Crystal, Symmetry, Case, Method, Mean electron mass [m_e], measured
wurtzite indium monophosphide, P6₃mc, "under uniaxial strain of +4.5% in the [0001] direction, other dimensions fixed", r2SCAN, 0.06, "InP (P63mc): electron mass = 0.093 m_e (nanostructure, in the basal plane, magneto-photoluminescence up to 29 T)"
SSe₂TeZn₄, Pmm2, -1% [100] uniaxial strain, PBE, 0.11, -
ordered CdSe₀.₅Te₀.₅, Cm, -, PBEsol, 0.05, -
Cs3YBr6, Fm-3m, at 1.5 GPa, LDA, 0.34, -
La₂O₉Sc₃Y, P3m1, -, r2SCAN, 1.84, -
GaInO₆Sc₂, R3, "under uniaxial strain of +3% in the [1-100] direction, other dimensions fixed", PBEsol, 0.42, -
Ba₂O₆PbSn, I4/m, -, PBEsol, 0.33, -
Zn2Hg2Se3Te, Pm, at 8 GPa, PBEsol, 0.13, -